Calculated properties

crystal & symmetry & case & theory & remark & result & experimental value \\
\hline
Cd$_2$Rh$_2$U & I4/mmm & - & r2SCAN & the magnetic order is undecided & largest atomic moment 1.87 μB; magnetisation 0.25 T; size of the spin polarisation at Fermi level 21 %; lead of parallel spins over the best other order 1.1 meV per magnetic atom & - \\
LaS & Pm-3m & (110) surface & r2SCAN & - & surface energy 0.84 J/m² & - \\
Si(111) with mixed As/OH/Sb termination (1/3 ML each) under +1.4% strain & - & - & r2SCAN & - & ionisation potential 4.88 eV; electron affinity 4.22 eV & - \\
ZrMo$_2$O$_8$ & No. 164 & - & r2SCAN & - & net moment 0.00 μB per atom & - \\
CmCrGe$_3$ & No. 194 & - & r2SCAN & - & density 9.14 g/cm³; energy above competing phases 23 meV/atom; cohesive energy 4.14 eV/atom; states at Fermi level 0.35 per eV per atom & - \\
SrAlH$_4$I & No. 85 & - & HSE06 & - & computed band gap 4.90 eV & - \\
Ga$_2$TeSe & No. 164 & - & vdW-DF-cx & - & net moment 0.00 μB per atom & - \\
Bi$_2$MgS$_4$ & No. 12 & - & r2SCAN & - & density 5.13 g/cm³; energy above competing phases 9 meV/atom; cohesive energy 3.35 eV/atom & - \\
IF$_5$ & No. 107 & - & r2SCAN & - & density-of-states mass of the electrons 3.53 mₑ; electron mass in the lightest direction 0.60 mₑ; electron mass in the heaviest direction 5.01 mₑ; electrons' distance to the next band at their edge 1.66 eV; density-of-states mass of the holes 13.36 mₑ; hole mass in the lightest direction 4.13 mₑ & - \\
ZnIn$_2$Ga$_2$O$_7$ & No. 194 & - & r2SCAN & - & volume 12.0 Å³ per atom & - \\
cubic Cs$_2$SnBr$_6$ & - & - & rev-vdW-DF2 & - & energy of formation -1.30 eV per atom & - \\
BSe & No. 160 & - & optB88-vdW & - & volume 16.6 Å³ per atom & - \\
powellite (CaMoO$_4$) & - & - & HSE06 & - & computed band gap 4.87 eV & band gap 3.87 eV (powder, optical band gap) \\
Co2NiGa3 & Cmmm & - & r2SCAN & - & energy of formation -0.25 eV per atom & - \\
ThCu$_2$ & No. 191 & - & r2SCAN & - & density 10.36 g/cm³; cohesive energy 4.76 eV/atom; states at Fermi level 0.61 per eV per atom & - \\
InAlF$_4$ & No. 15 & - & DD-r2SCANH with spin-orbit coupling & - & computed band gap 4.10 eV & - \\